Computed values

| formula | space group | system | theory | remark | result | experiment |
|---|---|---|---|---|---|---|
| tetragonal TaPd | P4/nmm | (001) plane strained biaxially by +3% | r2SCAN | - | density of states within about 0.2 eV of the Fermi level 0.520 states/eV per atom; mean Fermi velocity 4.580 10⁵ m/s; energy relative to the unstrained cell 27.58 meV/atom; mean in-plane stress, positive in tension 8.796 GPa | - |
| tetragonal In2AgZn | P4mm | - | HISS | - | density of states within about 0.2 eV of the Fermi level 0.299 states/eV per atom | - |
| rock-salt ScSe | Fm-3m | (110) plane strained biaxially by +0.75% | HSE06 | - | density of states within about 0.2 eV of the Fermi level 0.485 states/eV per atom; mean Fermi velocity 8.261 10⁵ m/s; energy relative to the unstrained cell 1.207 meV/atom; mean in-plane stress, positive in tension 1.149 GPa | - |
| Nb2B | R-3m | on the lattice of Zr2B | LDA | - | density of states within about 0.2 eV of the Fermi level 1.127 states/eV per atom | - |
| hexagonal SrNi2In3 | P6/mmm | - | MS0 | - | density of states within about 0.2 eV of the Fermi level 0.685 states/eV per atom | - |
| RuIr | Pmma | - | HSE06 | - | density of states within about 0.2 eV of the Fermi level 0.657 states/eV per atom; mean Fermi velocity 6.462 10⁵ m/s | - |
| B19 TiAu | - | (100) plane strained biaxially by -1% | r2SCAN | - | density of states within about 0.2 eV of the Fermi level 0.731 states/eV per atom; mean Fermi velocity 3.678 10⁵ m/s; spin polarisation near the Fermi level 16.40 %; largest spin moment on one atom 0.979 μB; energy relative to the unstrained cell 2.996 meV/atom; mean in-plane stress, positive in tension -2.958 GPa | unstrained TiAu (orthorhombic Pmma): ordered moment 0.15 μB (for Ti, neutron diffraction) |
| MoPd2 | R-3m | - | PBEsol | - | density of states within about 0.2 eV of the Fermi level 1.055 states/eV per atom; mean Fermi velocity 4.204 10⁵ m/s; Drude plasma energy (mean over directions) 6.877 eV; Drude plasma energy (in the basal plane) 7.611 eV; Drude plasma energy (along c) 5.101 eV; resistivity times mean free path, ρλ (mean over directions) 6.172 10⁻¹⁶ Ω m² | - |
| CaLa2Ga3 | P4/mmm | -2.4% uniaxial strain along [001] | HSE06 | - | density of states within about 0.2 eV of the Fermi level 0.506 states/eV per atom | - |
| Pt2CuAl | Pmmm | - | PBEsol | - | density of states within about 0.2 eV of the Fermi level 0.241 states/eV per atom; shear modulus (Hill average) 83.90 GPa; Young's modulus (Hill average) 223.4 GPa; Drude plasma energy (mean over directions) 6.276 eV; resistivity times mean free path, ρλ (mean over directions) 11.91 10⁻¹⁶ Ω m²; energy relative to the I4/mmm structure 24.89 meV/atom | - |
| cubic NbPtAg4 | F-43m | in the NbPtCu4 lattice | PBEsol | - | density of states within about 0.2 eV of the Fermi level 0.580 states/eV per atom | - |
| Zr2Nb4C3 | P-3m1 | on the lattice of Ti2Nb4C3 | LDA (VWN) | - | density of states within about 0.2 eV of the Fermi level 0.700 states/eV per atom | - |
| cubic WGe | P213 | uniaxial [111] strain of -1.5% | PBEsol | - | density of states within about 0.2 eV of the Fermi level 0.612 states/eV per atom; energy relative to the unstrained cell 3.529 meV/atom; uniaxial stress, positive in tension -4.958 GPa | - |
| NiGe | P213 | - | WC | doubtful: the average over energy may be far from the value at the Fermi level itself, and can even change the other way | density of states within about 0.2 eV of the Fermi level 0.441 states/eV per atom | - |
| cubic HfAuZn2 | F-43m | - | r2SCAN | - | density of states within about 0.2 eV of the Fermi level 0.310 states/eV per atom; mean Fermi velocity 7.541 10⁵ m/s; Drude plasma energy (mean over directions) 5.574 eV; resistivity times mean free path, ρλ (mean over directions) 13.15 10⁻¹⁶ Ω m² | - |
| hexagonal SrHfCu4Al2 | P-6m2 | - | PBEsol | - | density of states within about 0.2 eV of the Fermi level 0.484 states/eV per atom; shear modulus (Hill average) 43.16 GPa; Young's modulus (Hill average) 109.3 GPa; elastic constant C11 179.9 GPa; elastic constant C12 62.45 GPa; elastic constant C13 41.74 GPa | - |
| cubic CuPbBi | F-43m | - | HSE06 | - | density of states within about 0.2 eV of the Fermi level 0.209 states/eV per atom; mean Fermi velocity 5.647 10⁵ m/s; shear modulus (Hill average) 17.72 GPa; Young's modulus (Hill average) 48.13 GPa; elastic constant C11 107.5 GPa; elastic constant C12 31.12 GPa | - |
| trigonal Li5Ga4 | P-3m1 | - | AM05 | - | density of states within about 0.2 eV of the Fermi level 0.135 states/eV per atom | - |
| trigonal Y3AsS2 | P-3m1 | - | r2SCAN+SOC | - | density of states within about 0.2 eV of the Fermi level 0.364 states/eV per atom | - |
| trigonal MgZr | P-3m1 | - | PBEsol | - | density of states within about 0.2 eV of the Fermi level 0.773 states/eV per atom; Drude plasma energy (mean over directions) 3.694 eV; Drude plasma energy (in the basal plane) 3.823 eV; Drude plasma energy (along c) 3.422 eV; resistivity times mean free path, ρλ (mean over directions) 16.92 10⁻¹⁶ Ω m²; resistivity times mean free path, ρλ (in the basal plane) 15.22 10⁻¹⁶ Ω m² | - |
| orthorhombic Hg3Ag | Cmmm | - | LDA | - | density of states within about 0.2 eV of the Fermi level 0.269 states/eV per atom; mean Fermi velocity 11.45 10⁵ m/s | - |
| trigonal SrMgIn2Zn2 | P-3m1 | - | LDA | - | density of states within about 0.2 eV of the Fermi level 0.411 states/eV per atom | - |
| GaGeAs | R-3m | on the lattice of GaGeSb | r2SCAN+SOC | - | density of states within about 0.2 eV of the Fermi level 0.035 states/eV per atom | - |
| tetragonal Ag2CdGeO4 | I-4 | - | BLYP | - | density of states within about 0.2 eV of the Fermi level 0.256 states/eV per atom | - |